- AsLi₂O₆Sb (R3̄), R3̄ chemical order, 0% hetero-pairs: GGA-PBEsol V/N 10.5 Å³ per atom
- MgO₂Zn (P3m1), P3m1 chemical order, 17% hetero-pairs: SevenNet-l3i5 (machine-learned potential) V/N 12.3 Å³ per atom
- KScHf2O6 (P4/mmm): MACE-MPA-0 (machine-learned potential) V/N 13.5 Å³ per atom
- β-AgBiSe₂, +1.6% (101̄0) biaxial strain: PET-OMat-S (machine-learned potential) V/N 25.6 Å³ per atom; vs observed: unstrained AgBiSe2 (R-3m): volume 24.77 Å³/atom (diffraction)
- hexagonal close-packed Na: GGA-PBE V/N 37.5 Å³ per atom; vs observed: volume 37.81 Å³/atom (5 K, diffraction)
- HfO2 (P6222): GGA-PBE V/N 24.5 Å³ per atom; vs observed: HfO2 (P21/c): volume 11.53 Å³/atom (diffraction)
- MgS₂Sn (P4mm): r2SCAN+rVV10 V/N 24.6 Å³ per atom
- Ca₂ClF₃ (R3m), under 6 GPa pressure: PET-MAD-S 1.6 (machine-learned potential) V/N 15.4 Å³ per atom
- CoCu (Pm3̄m): GGA-PBE V/N 11.5 Å³ per atom
- GeSiTa (Fdd2): PET-OMat-S (machine-learned potential) V/N 15.6 Å³ per atom
- Ba₂InO₆Ta (P4/mmm): GGA-PBEsol V/N 14.2 Å³ per atom
- PdPtSi₂ (Pmn2₁), -2% (001) biaxial strain: GGA-PBE V/N 14.9 Å³ per atom
- CoGePd (P4/nmm): PET-OMat-S (machine-learned potential) V/N 13.9 Å³ per atom
- C₇GeSi₆ (R3m), under 1.5 GPa pressure: GFN1-xTB (tight binding) V/N 12.3 Å³ per atom
- B₄C₄MgZn (P2/m): GGA-PBE V/N 9.4 Å³ per atom
- Mn₄O₁₅Sn₅Zr (Cmm2): PBE+U V/N 13.8 Å³ per atom
- O₉Ta₂Zn₄ (P3̄c1), +2% (101̄0) biaxial strain: SevenNet-l3i5+D3(BJ) (machine-learned potential) V/N 11.4 Å³ per atom
- CGePbSn (P3m1): r²SCAN V/N 23.5 Å³ per atom
- AgCuAl2 (P-6m2), -1.5% biaxial strain in the (0001) plane: r²SCAN V/N 14.5 Å³ per atom
- CrN₂W (P3̄m1): PET-OMat-S (machine-learned potential) V/N 9.4 Å³ per atom
- FeNi₃S₈ (R3̄): PET-OMat-S (machine-learned potential) V/N 14.3 Å³ per atom
- Au₂GeNa₂Pb (Cm), +1.5% (001) biaxial strain: GGA-PBE V/N 24.0 Å³ per atom
- InSb: CHGNet 0.3.0 (machine-learned potential) V/N 36.6 Å³ per atom; vs observed: volume 33.85 Å³/atom (diffraction)
- TaMoSn2S8 (Pmm2): r2SCAN+D3(BJ) V/N 21.1 Å³ per atom